Calculated properties

Crystal & Symmetry & System & Functional & Remark & Result & observed \\
\hline
In2Ga2PSb3 & Cm & at 3 GPa & PBEsol & - & cell volume per atom 27.6 Å^3/atom & - \\
ZnCd2Al2Se6 & P1 & - & HSE06 & doubtful: it includes the strain energy of another functional's geometry & Zn3Al2Se6–Cd3Al2Se6 mixing energy (R3 endmembers as reference) 1.483 meV atom⁻¹ & - \\
MoN2 & P6_3/mmc & at 7.5 gigapascals & PET-OMat-S (machine-learned potential) & - & cell volume per atom 9.4 Å^3/atom & - \\
β-TaNO & P21/c & +2% biaxial strain in the (001) plane & PBEsol & without LO-TO splitting & ω_max(Γ) 796 cm^-1 & unstrained TaNO (P21/c): highest zone-centre phonon 835 cm⁻¹ (powder, Raman at ambient conditions) \\
ordered AgCl0.75Br0.25 & I-42m & +0.75% uniaxial strain parallel to [001] & MACE-MPA-0 (machine-learned potential) & - & cell volume per atom 29.0 Å^3/atom & - \\
FeCdSn2SbAs3 & Cm & - & PBEsol & not the ground state & theoretical electronic band gap 0.00 eV & - \\
K2HgF5 & P4/mmm & - & HSE06 & - & cell volume per atom 20.2 Å^3/atom & - \\
IrPt2 & C2/m & - & MACE-MPA-0 (machine-learned potential) & - & cell volume per atom 15.1 Å^3/atom & - \\